ZnTlScO4 in R3m
functional: PW91
directional harmonic mean hole mass ⟨1/mh*⟩⁻¹: 1.446 mₑ

Cr2OSe in No. 115, spins ferromagnetic
functional: HSE03
maximum spin magnetic moment on a single atom: 2.410 Bohr magnetons

Sn3SSeTe in No. 107
functional: PET-OMat-S (machine-learned potential)
lowest zone-center optical phonon frequency (negative if imaginary): -72.74 1/cm

ZrS2 in P21/c
functional: DFT (PBEsol)
V/N: 19.9 Å³ per atom

alpha-Sn
functional: PW91
density of states within about 0.2 eV of the Fermi energy: 0.082 states/eV per atom
arithmetic mean of the Voigt and Reuss shear moduli: 20.61 GPa
modulus of elasticity (Hill average): 52.11 GPa
single-crystal elastic constant C11: 56.16 GPa
single-crystal elastic constant C12: 27.16 GPa
single-crystal elastic constant C44: 26.08 GPa
measured: C11 = 70 GPa (inelastic neutron scattering data), C12 = 29 GPa (diamond), C44 = 32 GPa (inelastic neutron scattering data); Sn (β, I41/amd): shear modulus = 18.4 GPa (293 K), Young's modulus = 49.9 GPa (293 K)

layered perovskite Sr2RuO4, -2.4% biaxial strain in the (001) plane, other dimensions held
functional: revPBE
density of states within about 0.2 eV of the Fermi energy: 0.433 states/eV per atom

Pt4SiHf3 in No. 6
functional: PET-MAD-S 1.6 (machine-learned potential)
arithmetic mean of the Voigt and Reuss shear moduli: 38.89 GPa
modulus of elasticity (Hill average): 108.1 GPa
Poisson's ratio (Hill): 0.390
speed of sound (longitudinal, polycrystalline): 3.705 km/s
transverse elastic wave velocity in the polycrystal: 1.573 km/s
Debye temperature ΘD from the average sound velocity: 202.9 K

BiSbTe3, 2D sheet
functional: PBE+D3(BJ)
electron affinity χ: 4.30 eV

Mg4SiGe in No. 166, +1.6% biaxial strain in the (0001) plane
functional: DFT (PBE)
strain energy: 4.068 meV per atom
avg. in-plane stress (+ = tension): 1.854 GPa

Ag in No. 225
functional: optB86b-vdW
single-crystal elastic constant C44: 49.19 GPa
Poisson's ratio (Hill): 0.364
speed of sound (longitudinal, polycrystalline): 3.789 km/s
transverse elastic wave velocity in the polycrystal: 1.751 km/s
Debye temperature ΘD from the average sound velocity: 227.8 K
measured: C44 = 46.1 GPa, Poisson's ratio = 0.367 (isotropic), longitudinal speed of sound = 3640 m/s (fcc, 293 K), transverse speed of sound = 1.61 km/s (polycrystal, 295 K), Debye temperature = 220 K (approximate, rounded value)

Ba2HfRuO6 in No. 225
functional: DFT (PBEsol)
magnetization M: 0.20 μB/atom

Ga6InAlN8 in No. 111
functional: PBE+D4
computed lowest direct bandgap: 1.495 eV